Formula & Space group & Case & Method & Remark & Result & experimental value \\
\hline
HfZr3N4 & P4/mmm, #123 & - & PBEsol & - & DOS(E_F) 0.312 states/eV per atom & - \\
HfTiN2 & Pmmn, #59 & using the HfZrN2 cell parameters & PBE & doubtful & DOS(E_F) 0.419 states/eV per atom & - \\
InBNSb & P3m1 & - & PBE & - & DOS(E_F) 0.169 states/eV per atom & - \\
Fe2CoNi & P4/mmm, #123 & - & r2SCAN+rVV10 & - & DOS(E_F) 0.898 states/eV per atom; mean magnitude of the group velocity on the Fermi surface 3.706 10⁵ m/s; largest local magnetic moment (spin contribution) 2.844 μ_B & - \\
SrHfBi2Sb4 & P4/mmm, #123 & - & LDA (VWN) & doubtful: the k-mesh, or the interpolation on it, may be too coarse & DOS(E_F) 0.716 states/eV per atom & - \\
CuPbAlAs2 & Pmmm, #47 & - & r2SCAN & doubtful & DOS(E_F) 0.290 states/eV per atom & - \\
MoGeC2 & P63mc, #186 & at 6 GPa & r2SCAN & - & DOS(E_F) 0.203 states/eV per atom & - \\
V4In2BO & P-3m1, #164 & - & r2SCAN & - & DOS(E_F) 0.676 states/eV per atom & - \\
ZrTiH4 & C2/m, #12 & - & WC & - & DOS(E_F) 0.309 states/eV per atom & - \\
antiperovskite Sc3InN & Pm-3m & - & PBE & doubtful & DOS(E_F) 0.495 states/eV per atom & - \\
HfReS2Se2 & P3m1, #156 & - & LDA & - & DOS(E_F) 0.600 states/eV per atom & - \\
Pd2HgAg & C2/m & - & PW91 & - & DOS(E_F) 0.483 states/eV per atom & - \\
Bi2RuFeO6 & R3, #146 & - & PBE & - & DOS(E_F) 0.485 states/eV per atom; spin polarization near E_F 70.64 %; largest local magnetic moment (spin contribution) 3.421 μ_B & - \\
ZrVC2 & P4/mmm & - & r2SCAN & - & DOS(E_F) 0.487 states/eV per atom; mean magnitude of the group velocity on the Fermi surface 4.084 10⁵ m/s; G_H 182.7 GPa; polycrystalline Young's modulus (Hill) 441.3 GPa; c11 486.9 GPa; c12 144.9 GPa & - \\
CoAg & R-3m, #166 & at 9 GPa & PBE & - & DOS(E_F) 1.009 states/eV per atom; mean magnitude of the group velocity on the Fermi surface 3.576 10⁵ m/s; spin polarization near E_F -71.90 %; largest local magnetic moment (spin contribution) 1.752 μ_B & - \\
ThCr2Si2-type BaCo2As2 & I4/mmm, #139 & - & LDA & - & DOS(E_F) 0.794 states/eV per atom; spin polarization near E_F 18.67 %; largest local magnetic moment (spin contribution) 0.434 μ_B & - \\
lanthanum titanium trioxide & P3m1, #156 & - & r2SCAN & - & DOS(E_F) 0.369 states/eV per atom; spin polarization near E_F 100 %; largest local magnetic moment (spin contribution) 0.696 μ_B & LaTiO3 (Pnma): ordered moment 0.45 μB (for Ti, 10 K, G-type antiferromagnet, powder neutron diffraction) \\
Ti4GaAl3 & Pmmm, #47 & +1.5% equibiaxial strain in (010), other strain components zero & PBE & - & DOS(E_F) 0.875 states/eV per atom; ⟨σ_∥⟩ (tension positive) 3.832 GPa & - \\
hexagonal close-packed palladium & - & - & LDA & doubtful & DOS(E_F) 2.362 states/eV per atom & - \\
MnAuSb & P4/nmm, #129 & - & LDA & not the ground state & DOS(E_F) 0.668 states/eV per atom; spin polarization near E_F -31.64 %; largest local magnetic moment (spin contribution) 2.527 μ_B & MnAuSb (F-43m): ordered moment 4.2 μB (for Mn) \\
Fe3Cu4In & Pmmm, #47 & using the Fe3Rh4In cell parameters & PBEsol & - & DOS(E_F) 0.883 states/eV per atom; spin polarization near E_F -62.94 %; largest local magnetic moment (spin contribution) 2.820 μ_B & - \\
NbMoO4 & Cmmm, #65 & - & PBE & - & DOS(E_F) 0.571 states/eV per atom & - \\
Zr2CN & P4/mmm, #123 & uniaxial [100] strain of +2.25%, laterally clamped & LDA & - & DOS(E_F) 0.248 states/eV per atom; mean magnitude of the group velocity on the Fermi surface 7.845 10⁵ m/s & - \\
Ru3Rh2Al5 & P4/mmm, #123 & (100) in-plane biaxial strain of +1% & vdW-DF-cx & doubtful: the k-mesh, or the interpolation on it, may be too coarse & DOS(E_F) 0.565 states/eV per atom & - \\
Cu7Zn & P2/m, #10 & (001) in-plane biaxial strain of -0.8% & PBE & - & DOS(E_F) 0.285 states/eV per atom; strain energy per atom 1.420 meV/atom; ⟨σ_∥⟩ (tension positive) -2.150 GPa & - \\
Ti4In2SiO & P-3m1, #164 & - & PBE & - & DOS(E_F) 0.808 states/eV per atom & - \\
face-centered cubic copper & - & - & PBEsol & - & DOS(E_F) 0.300 states/eV per atom; mean magnitude of the group velocity on the Fermi surface 10.96 10⁵ m/s; G_H 58.23 GPa; polycrystalline Young's modulus (Hill) 156.2 GPa; c11 204.0 GPa; c12 144.5 GPa & shear modulus 48.3 GPa (fcc), Young's modulus 129.8 GPa (fcc), C11 168.4 GPa (single crystal, 300 K, adiabatic), C12 124.9 GPa (single crystal, extrapolated to 0 K) \\
Sr2ZrNbO6 & P4/mmm & on the lattice of Sr2ZrVO6 & r2SCAN & - & DOS(E_F) 0.232 states/eV per atom & - \\
MoSn2 & I4/mmm, #139 & - & PBEsol & - & DOS(E_F) 0.168 states/eV per atom; mean magnitude of the group velocity on the Fermi surface 3.186 10⁵ m/s; G_H 96.95 GPa; polycrystalline Young's modulus (Hill) 235.6 GPa; c11 233.6 GPa; c12 98.00 GPa & - \\
cobalt monoboride & Cmcm, #63 & - & LDA & - & DOS(E_F) 0.316 states/eV per atom; mean magnitude of the group velocity on the Fermi surface 3.452 10⁵ m/s & - \\
WMo & Cmmm, #65 & (100) in-plane biaxial strain of -1% & PBE & - & DOS(E_F) 0.526 states/eV per atom; mean magnitude of the group velocity on the Fermi surface 8.014 10⁵ m/s; strain energy per atom 5.613 meV/atom; ⟨σ_∥⟩ (tension positive) -5.623 GPa & - \\
Co2Cu2InTl & P-6m2, #187 & - & LDA & - & DOS(E_F) 0.858 states/eV per atom; spin polarization near E_F -46.02 %; largest local magnetic moment (spin contribution) 1.159 μ_B & - \\